First-principles data

compound & symmetry & case & theory & result & expt. \\
\hline
DyAuPd4 & F-43m & - & hybrid DFT (HSE06) & calculated energy band gap 0.00 eV & - \\
ditellurium iodide (Te$_2$I) & C2/m & - & r2SCAN+D3(BJ) & calculated energy band gap 0.48 eV & Te2I (phase not stated): band gap 0.69 eV (single crystal, thermal gap from conductivity, electrical conductivity vs temperature) \\
CoMn$_2$Ni$_3$ & P3m1 & - & MACE-MPA-0 (machine-learned potential) & elastic stiffness constant C$_{44}$ 72.48 GPa; Poisson's ratio (Hill) 0.294; aggregate compressional wave velocity V$_P$ 5.752 km s⁻¹; polycrystalline shear wave velocity 3.107 km s⁻¹; θ$_D$ from elastic constants 462.4 K & - \\
Mo$_4$SSnTe$_9$ & Cm & - & HISS & DOS within ~0.4 eV of E$_F$ 0.192 states/eV per atom & - \\
stannite copper cadmium tin sulfide & I$\bar{4}$2m & under uniaxial strain of +0.5% in the [100] direction & vdW-DF-cx & strain energy per atom 0.541 meV atom⁻¹; uniaxial stress σ (positive in tension) 0.175 GPa & - \\
alpha-tin monoselenide & Pnma & [100], [001] shear strain component = +6.75% & r2SCANh & calculated direct band gap 1.532 eV & unstrained SnSe (orthorhombic layered, Pnma): smallest direct gap 1.06 eV (single crystal, 300 K, spectroscopic ellipsometry) \\
F$_5$HfK$_2$NaO & I4mm & - & DFT-PBEsol & enthalpy of formation -3.16 eV atom⁻¹ & - \\
RbInBiH & P3m1 & - & DFT (r2SCAN) & electron band mass 0.04 m_e & - \\
NbS$_5$Te$_3$W$_3$ & P3m1 & (0001)-plane biaxial strain: +1.5% & rev-vdW-DF2 & DOS within ~0.4 eV of E$_F$ 0.286 states/eV per atom; strain energy per atom 5.373 meV atom⁻¹; average in-plane stress (σ$_{xx}$ + σ$_{yy}$)/2 (tensile > 0) 2.939 GPa & - \\
Nb5Mn4Ni & P4/mmm & - & DFT (r2SCAN) & DOS within ~0.2 eV of E$_F$ 0.631 states/eV per atom & - \\
AlBN$_4$Sc$_2$ & Pm & - & DFT-PBEsol & electron band mass 1.18 m_e & - \\
Al4PAsSb2 & Cm & -1.5% uniaxial strain along [001] & DFT-PBEsol & electron band mass 0.35 m_e & - \\